{"compound": "TbNiAl₂", "space_group": "Cmcm, no. 63", "method": "PBEsol", "a [Å]": 4.038, "unit-cell edge length b [Å]": 9.979, "c [Å]": 6.833, "ρ [g cm⁻³]": 6.552, "avg. NN distance rNN [Å]": 2.520, "minimum nearest-neighbour distance [Å]": 2.440, "lab value": "a = 4.042, b = 10.263, c = 6.893 Å (polycrystal, X-ray powder diffraction, on the paper's own axes)"}
{"compound": "CuAsF₅", "space_group": "C2/c, no. 15", "method": "HSE06+D3", "remark": "not the ground state", "average volume per atom [A^3/atom]": 14}
{"compound": "Cd₅Zn₂STe₆", "space_group": "P1, no. 1", "method": "evGW@r²SCAN", "calculated widest gap in the density of states around EF [eV]": 1.677, "calculated HOMO-LUMO gap [eV]": 1.677}
{"compound": "Ba2CaS3", "space_group": "Immm", "method": "HSE06", "average volume per atom [A^3/atom]": 30}
{"compound": "(101̄0) D019 Fe₃Ga surface", "space_group": "P6₃/mmc, no. 194", "system": "t_film = 13.2 Å", "method": "HSEsol", "remark": "doubtful", "vacuum work function [eV]": 4.6}
{"compound": "Sn₃Pb₅S₂Se₄Te₂", "space_group": "I4/mmm, no. 139", "method": "LDA", "remark": "doubtful: it includes the strain energy of another functional's geometry", "enthalpy of mixing ΔH_mix from the P4/mmm end members Sn₄SSe₂Te and Pb₄SSe₂Te [meV/atom]": 9.114}
{"compound": "Y5SiSe4", "space_group": "I4/m", "system": "neutral Se interstitial, 30-atom cell, from the pure elements", "method": "r²SCAN", "formation enthalpy [eV]": 1.8}
{"compound": "BaYCu₂Ge₂", "space_group": "P3̄m1, no. 164", "system": "Ca on the Ba site, on 1 of 4 sublattice sites", "method": "r²SCAN", "a [Å]": 4.327, "c [Å]": 8.010, "average distance from the dopant site to its 20 nearest neighbors [Å]": 3.747, "relative change in mean atomic volume [%]": -2.428}
{"compound": "Cd2Zn5S6Te", "space_group": "R3m", "system": "neutral Cd vacancy (site 2 of 2), 42-atom cell, from the pure elements", "method": "PBEsol", "formation enthalpy [eV]": 3.1}
{"compound": "CaCuO2", "space_group": "P4/mmm", "system": "Sn substituting for Cu, 25% Sn", "method": "r²SCAN", "a [Å]": 3.931, "c [Å]": 3.212, "average distance from the dopant site to its 4 nearest neighbors [Å]": 2.086, "relative change in mean atomic volume [%]": 6.773}
{"compound": "(101) Zr₄IrPt surface", "space_group": "P4/mcc, no. 124", "system": "t_film = 4.2 Å", "method": "PET-MAD-S 1.6 (machine-learned potential)", "surface energy σ [J m-2]": 1.7}
{"compound": "Al4C2SSe", "space_group": "I-4", "system": "Sb substituting for Se, 1 in 8", "method": "PBEsol", "calculated widest gap in the density of states around EF [eV]": 0.707, "calculated HOMO-LUMO gap [eV]": 0.000}
{"compound": "(110) AuO surface", "space_group": "I4₁/a, no. 88", "system": "t_film = 7.2 Å", "method": "WC", "remark": "doubtful: it includes the strain energy of another functional's geometry", "surface energy σ [J m-2]": 1.1}
{"compound": "NbVO₅", "space_group": "Pnma, no. 62", "system": "Ru on the Nb site, on 1 of 4 sublattice sites", "method": "r²SCAN", "calculated widest gap in the density of states around EF [eV]": 0.597, "calculated HOMO-LUMO gap [eV]": 0.597}
{"compound": "Ta₂RhC", "space_group": "R3̄m, no. 166", "system": "Nb on the Ta site, on 1 of 14 sublattice sites", "method": "PBEsol", "substitution energy E_sub [eV]": 0.1}
{"compound": "(100) PdAl₃ surface", "space_group": "Pnma, no. 62", "system": "t_film = 10.1 Å", "method": "r²SCAN", "remark": "doubtful: the cells may differ in a second way, such as a distortion that only some of them made, so their differences needn't come from the stated change", "surface energy σ [J m-2]": 1.4}